Calculations on the scandium vanadium antimonide Sc$_{2}$V$_{3}$Sb$_{4}$ (#11) with r2SCAN+rVV10 (remark: the magnetic order is undecided) yield a highest magnetic moment on any atom of 2.34 Bohr magnetons, a μ_0M_s of 0.08 T and a Fermi-level spin polarization magnitude of 8 %.
Calculations on Ca$_{3}$LaMn$_{2}$Ge$_{2}$O$_{12}$ (#2) with r²SCAN yield a highest magnetic moment on any atom of 3.24 Bohr magnetons, a μ_0M_s of 0.38 T, a Fermi-level spin polarization magnitude of 100 % and an energy advantage of parallel spin alignment over the best alternative arrangement of 5 meV per magnetic atom.
With r2SCAN+U, we obtain for Fe$_{2}$GeO$_{5}$ (#2) a highest magnetic moment on any atom of 4.00 Bohr magnetons, a μ_0M_s of 0.00 T and an energy advantage of parallel spin alignment over the best alternative arrangement of -48 meV per magnetic atom.
With r²SCAN, we obtain for FeCoPd$_{4}$Be$_{6}$ intermetallic (#123) a highest magnetic moment on any atom of 2.09 Bohr magnetons, a μ_0M_s of 0.00 T, a Fermi-level spin polarization magnitude of 0.00 % and an energy advantage of parallel spin alignment over the best alternative arrangement of -13 meV per magnetic atom.
Calculations on CoIr2S5 (P-1) with r2SCAN+rVV10 yield a highest magnetic moment on any atom of 0.41 Bohr magnetons, a μ_0M_s of 0.09 T, a Fermi-level spin polarization magnitude of 87 % and an energy advantage of parallel spin alignment over the best alternative arrangement of 7 meV per magnetic atom.
Calculations on Fe2O(PO4) (C2/c) with r2SCAN+U yield a highest magnetic moment on any atom of 3.93 Bohr magnetons, a μ_0M_s of 0.00 T and an energy advantage of parallel spin alignment over the best alternative arrangement of -58 meV per magnetic atom. Experiment gives Fe2O(PO4) (Pnma) an ordered moment of 4.22 μB (for Fe, the larger of two iron sites, at 12.1 K).
With r²SCAN, we obtain for VPt$_{2}$Al$_{3}$ intermetallic (#166) (remark: the magnetic order is undecided) a highest magnetic moment on any atom of 2.14 Bohr magnetons, a μ_0M_s of 0.12 T, a Fermi-level spin polarization magnitude of 42 % and an energy advantage of parallel spin alignment over the best alternative arrangement of 0.0 meV per magnetic atom.
Calculations on KSrNbVO$_{6}$ (#98) with r²SCAN (remark: the magnetic order is undecided) yield a highest magnetic moment on any atom of 0.99 Bohr magnetons, a μ_0M_s of 0.10 T, a Fermi-level spin polarization magnitude of 100 % and an energy advantage of parallel spin alignment over the best alternative arrangement of 4 meV per magnetic atom.
With r2SCAN+rVV10, we obtain for GdSI (#59) a highest magnetic moment on any atom of 6.97 Bohr magnetons, a μ_0M_s of 0.00 T and an energy advantage of parallel spin alignment over the best alternative arrangement of -3 meV per magnetic atom.
Calculations on ZnFeInO4 (R3m) with r2SCAN+U yield a highest magnetic moment on any atom of 3.82 Bohr magnetons, a μ_0M_s of 0.00 T and an energy advantage of parallel spin alignment over the best alternative arrangement of -196 meV per magnetic atom.
Calculations on Ti$_{2}$VCoZnSi (#129) with r²SCAN (remark: the magnetic order is undecided) yield a highest magnetic moment on any atom of 1.79 Bohr magnetons, a μ_0M_s of 0.21 T, a Fermi-level spin polarization magnitude of 12 % and an energy advantage of parallel spin alignment over the best alternative arrangement of 1 meV per magnetic atom.
With r2SCAN+U, we obtain for the chromium niobium oxide CrNb$_{2}$O$_{6}$ (#136) a highest magnetic moment on any atom of 2.48 Bohr magnetons, a μ_0M_s of 0.00 T and an energy advantage of parallel spin alignment over the best alternative arrangement of -2 meV per magnetic atom.
With r²SCAN, we obtain for CoMnGaCrN$_{4}$ (#7) a highest magnetic moment on any atom of 3.47 Bohr magnetons, a μ_0M_s of 0.39 T, a Fermi-level spin polarization magnitude of 100 % and an energy advantage of parallel spin alignment over the best alternative arrangement of -198 meV per magnetic atom.
With r²SCAN, we obtain for the cobalt iridium boride Co$_{13}$Ir$_{4}$B$_{2}$ (#65) a highest magnetic moment on any atom of 2.10 Bohr magnetons, a μ_0M_s of 1.47 T, a Fermi-level spin polarization magnitude of 56 % and an energy advantage of parallel spin alignment over the best alternative arrangement of 89 meV per magnetic atom.
With r²SCAN, we obtain for the lutetium manganese carbide LuMn$_{4}$C$_{4}$ (#87) a highest magnetic moment on any atom of 1.74 Bohr magnetons, a μ_0M_s of 0.00 T, a Fermi-level spin polarization magnitude of 0.00 % and an energy advantage of parallel spin alignment over the best alternative arrangement of -24 meV per magnetic atom.
With r²SCAN, we obtain for MgHfMn$_{2}$ intermetallic (#123) (remark: the magnetic order is undecided) a highest magnetic moment on any atom of 3.85 Bohr magnetons, a μ_0M_s of 0.00 T, a Fermi-level spin polarization magnitude of 0.00 % and an energy advantage of parallel spin alignment over the best alternative arrangement of -1 meV per magnetic atom.
Calculations on the barium calcium germanide Ba$_{4}$CaGe (#129) with r²SCAN yield a highest magnetic moment on any atom of 0.08 Bohr magnetons, a μ_0M_s of 0.00 T and an energy advantage of parallel spin alignment over the best alternative arrangement of 62 meV per magnetic atom.
Calculations on NiMnO3 (R3c) with r²SCAN yield a highest magnetic moment on any atom of 2.44 Bohr magnetons, a μ_0M_s of 0.25 T and an energy advantage of parallel spin alignment over the best alternative arrangement of -69 meV per magnetic atom. Experimentally, NiMnO3 (R-3) has an ordered moment of 2.2 μB (for Mn, neutron diffraction). Experimentally, NiMnO3 (ilmenite, R-3) has a saturation magnetisation of 0.126 T (298 K).
Calculations on BiCrGeO$_{5}$ (#58) with r2SCAN+U+rVV10 yield a highest magnetic moment on any atom of 2.39 Bohr magnetons, a μ_0M_s of 0.00 T and an energy advantage of parallel spin alignment over the best alternative arrangement of -16 meV per magnetic atom.
With r2SCAN+rVV10, we obtain for Cr2WSe5 (P-3) (remark: the magnetic order is undecided) a highest magnetic moment on any atom of 3.05 Bohr magnetons, a μ_0M_s of 0.42 T, a Fermi-level spin polarization magnitude of 70 % and an energy advantage of parallel spin alignment over the best alternative arrangement of 0.0 meV per magnetic atom.
With r2SCAN+U, we obtain for V3AsO8 (P-421m) a highest magnetic moment on any atom of 1.19 Bohr magnetons, a μ_0M_s of 0.09 T, a Fermi-level spin polarization magnitude of 9 % and an energy advantage of parallel spin alignment over the best alternative arrangement of -15 meV per magnetic atom.
Calculations on the copper iron scandium oxide CuFeSc$_{2}$O$_{6}$ (#10) with r2SCAN+U yield a highest magnetic moment on any atom of 3.96 Bohr magnetons, a μ_0M_s of 0.00 T and an energy advantage of parallel spin alignment over the best alternative arrangement of -78 meV per magnetic atom.
Calculations on Fe5Pt3 (Cmmm) with PBEsol yield a highest magnetic moment on any atom of 2.77 Bohr magnetons, a μ_0M_s of 1.65 T, a Fermi-level spin polarization magnitude of 51 % and an energy advantage of parallel spin alignment over the best alternative arrangement of 10 meV per magnetic atom.
Calculations on ZnMn2SiS5 (Pmn21) with r2SCAN+rVV10 yield a highest magnetic moment on any atom of 4.33 Bohr magnetons, a μ_0M_s of 0.00 T and an energy advantage of parallel spin alignment over the best alternative arrangement of -94 meV per magnetic atom.
Calculations on the vanadium manganese germanide V$_{2}$Mn$_{3}$Ge (#164) with r²SCAN yield a highest magnetic moment on any atom of 3.18 Bohr magnetons, a μ_0M_s of 0.72 T and a Fermi-level spin polarization magnitude of 80 %.
Calculations on the copper cobalt oxide Cu$_{5}$Co$_{13}$O$_{24}$ (#119) with r2SCAN+U yield a highest magnetic moment on any atom of 2.47 Bohr magnetons, a μ_0M_s of 0.00 T and an energy advantage of parallel spin alignment over the best alternative arrangement of -11 meV per magnetic atom.
Calculations on VCu$_{2}$Bi intermetallic (#139) with r2SCAN+rVV10 yield a highest magnetic moment on any atom of 2.66 Bohr magnetons, a μ_0M_s of 0.00 T, a Fermi-level spin polarization magnitude of 0.00 % and an energy advantage of parallel spin alignment over the best alternative arrangement of -24 meV per magnetic atom.
With r2SCAN+rVV10, we obtain for the iron copper gold phosphide Fe$_{2}$CuAuP$_{2}$ (#8) (remark: the magnetic order is undecided) a highest magnetic moment on any atom of 2.57 Bohr magnetons, a μ_0M_s of 0.17 T, a Fermi-level spin polarization magnitude of 21 % and an energy advantage of parallel spin alignment over the best alternative arrangement of -44 meV per magnetic atom.
With r²SCAN, we obtain for the calcium iron ruthenium silicide Ca$_{3}$Fe$_{4}$Ru$_{2}$Si$_{6}$ (#12) a highest magnetic moment on any atom of 2.44 Bohr magnetons, a μ_0M_s of 0.00 T, a Fermi-level spin polarization magnitude of 0.00 % and an energy advantage of parallel spin alignment over the best alternative arrangement of -6.4 meV per magnetic atom.
With r2SCAN+U, we obtain for VSiO$_{3}$ (#15) a highest magnetic moment on any atom of 2.25 Bohr magnetons, a μ_0M_s of 0.00 T and an energy advantage of parallel spin alignment over the best alternative arrangement of -146 meV per magnetic atom.
Calculations on the yttrium cobalt hafnium nitride YCoHfN$_{3}$ (#59) with r²SCAN (remark: the magnetic order is undecided) yield a highest magnetic moment on any atom of 0.97 Bohr magnetons, a μ_0M_s of 0.18 T, a Fermi-level spin polarization magnitude of 74 % and an energy advantage of parallel spin alignment over the best alternative arrangement of 0.0 meV per magnetic atom.
Calculations on the barium magnesium iridium oxide Ba$_{2}$MgIrO$_{6}$ (#225) with HSE06 yield a highest magnetic moment on any atom of 1.20 Bohr magnetons, a μ_0M_s of 0.00 T and an energy advantage of parallel spin alignment over the best alternative arrangement of -39 meV per magnetic atom.